When SnGe6Se3S2Te2 (Imm2) (at 4 GPa) is calculated with SOGGA11, the volume is 21 Å³/atom.

When MgGaInSe2STe (P1) is calculated with HSE06, the calculated lowest direct bandgap is 2.274 eV and the orientationally averaged effective hole mass (harmonic average) is 0.382 m_e.

We ran LDA on Li2Ba2AsBi (P-6m2) (on the lattice of Li2Ba2SbBi) and found that its calculated lowest direct bandgap is 0.592 eV.

We ran r2SCAN on Mn7Ru (I4/mmm) (remark: not the ground state; doubtful) and found that its spectral reflectance at 589 nm is 66.79 %, its refractive index at 589 nm is 3.492, its optical extinction coefficient at a wavelength of 589 nm is 4.678, its refractive index at 193 nm is 0.786 and its optical extinction coefficient at a wavelength of 193 nm is 2.455.

In experiments on SrCuSF (P4/nmm), the band gap is 3.1 eV. We ran HSEsol on SrCuSF (P4/nmm) and found that its calculated lowest direct bandgap is 2.950 eV.

When ZrPt4S4Se6 (P3m1) is calculated with LDA, the calculated Eg is 0.0 eV.

When TiAg3 (Fm-3m) is calculated with PBEsol, the spectral reflectance at 589 nm is 44.65 %, the refractive index at 589 nm is 2.935, the optical extinction coefficient at a wavelength of 589 nm is 2.393, the refractive index at 193 nm is 1.243 and the optical extinction coefficient at a wavelength of 193 nm is 2.035.

We ran r2SCAN on Na2ZnSiTe4 (I-4) and found that its volume is 33 Å³/atom.

We ran PBEsol on Ti3FePdNi3 (P4mm) and found that its net spin moment is 0.4 μB per atom.

When Fe3Co3Pt2 (P4mm) is calculated with EAM (force field) (remark: doubtful: it relaxed to a cell whose proportions differ from the given one's by over 8%), the bulk elastic modulus is 208 GPa.

When Ga7As6Sb (R3m) (+2% (0001) biaxial strain) is calculated with PBEsol, the volume is 24 Å³/atom.

We ran r2SCAN+D3(BJ) on C8H2Cl4O4 (C2/m) (at 1.5 GPa) (remark: doubtful: two programs disagree under rVV10) and found that its orientationally averaged effective hole mass (harmonic average) is 3.606 m_e.